Simulation summary

Task: estimate the AM05 result for TaPt2Al (P4/mmm).
Answer: computed band gap 0.00 eV

Task: estimate the DFT (PBEsol) result for LaCoP (I41md) (+1.6% biaxial strain in the (001) plane, other dimensions held).
Answer: lowest optical phonon at the zone centre (negative if imaginary) 76.30 cm⁻¹

Task: estimate the hybrid DFT (HSE06) result for Hf3MoCN3 (Pm-3m).
Answer: density of states within about 0.2 eV of the Fermi level 0.169 states/eV per atom, spin polarisation near the Fermi level -39.35 % and largest spin moment on one atom 1.429 μB

Q: What does DFT (r2SCAN) give for gallium orthotantalate (Cmmm)?
A: The formation energy is -2.68 eV/atom.

Task: estimate the hybrid DFT (HSE06) result for Ti5Cu (Cmmm).
Answer: volume 16.4 Å³/atom

As measured, Ag2GeS3 (Cmc21) has an optical gap of 2.04 eV (extrapolated as for an indirect gap, at an unstated temperature, by diffuse reflectance, on a polycrystalline sample).
Q: What does hybrid DFT (HSE06) give for Ag2GeS3 (Cmc21)?
A: The computed band gap is 1.68 eV.

Task: estimate the hybrid DFT (HSE06) result for Ba2RuRhSn2 (P-4m2).
Answer: elastic constant C33 29.52 GPa, elastic constant C44 13.59 GPa, Poisson's ratio (Hill average) 0.232, longitudinal speed of sound in a polycrystal 3.112 km/s, transverse speed of sound in a polycrystal 1.838 km/s and elastic Debye temperature 197.2 K

Task: estimate the rMS-RPBEl result for MoN2F4 (P-1) (+1.6% uniaxial strain along [100]).
Answer: magnetic moment 0.29 μB/atom